Computed values

Crystal & Symmetry & System & Functional & Remark & Result & experiment \\
\hline
ordered Mg$_{0.5}$Zn$_{0.5}$Te & Pmn2$_1$, orthorhombic & [100] axis strained uniaxially by +1% & r2SCAN & - & calculated smallest direct gap 2.267 eV & - \\
nitrogen (N) & R$\bar{3}$c, rhombohedral & P = 2 GPa & RS-DDH & - & calculated smallest direct gap 12.58 eV & N2 (Pa-3): optical gap = 8.5 eV (film, 6 K, VUV absorption) \\
VNa$_3$Te$_4$ & I$\bar{4}$3m, cubic & - & evGW@r²SCAN & - & calculated smallest direct gap 1.455 eV & - \\
C$_5$FeO$_5$ & C2/c, monoclinic & P = 2 GPa & HSE06+D3 & - & calculated smallest direct gap 4.823 eV & - \\
AgSbF6 & Fm-3m & - & r2SCAN & doubtful & calculated smallest direct gap 1.934 eV & - \\
stannite Cu2CdSnSe4 & I-42m & - & PBE0 & - & calculated smallest direct gap 1.215 eV & band gap = 0.89 eV (tetragonal) \\
Bi$_2$Ca$_5$O$_2$ & P4/mmm, tetragonal & under biaxial strain of +2.4% in the (001) plane & RS-DDH & - & calculated smallest direct gap 1.426 eV; median energy of the optical transitions 4.240 eV & - \\
AgYSe$_2$ & C2/m, monoclinic & - & DD-RSH-CAM & - & calculated smallest direct gap 2.884 eV & - \\
Ga$_2$InTeSe$_2$ & P3m1, trigonal & - & rev-vdW-DF2 & doubtful: the gap is so narrow that the bands may be crossed or inverted & calculated smallest direct gap 0.068 eV & - \\
Au$_2$RbPSe$_4$ & I222, orthorhombic & under biaxial strain of +2.25% in the (001) plane & DD-r²SCANH+SOC & - & calculated smallest direct gap 2.809 eV & - \\
Bi2O2ClBr & - & sheet & HSE06 & - & calculated smallest direct gap 4.107 eV & - \\
RhAuO$_2$ & P6$_3$/mmc, hexagonal & - & HSE06 & - & calculated smallest direct gap 2.754 eV & - \\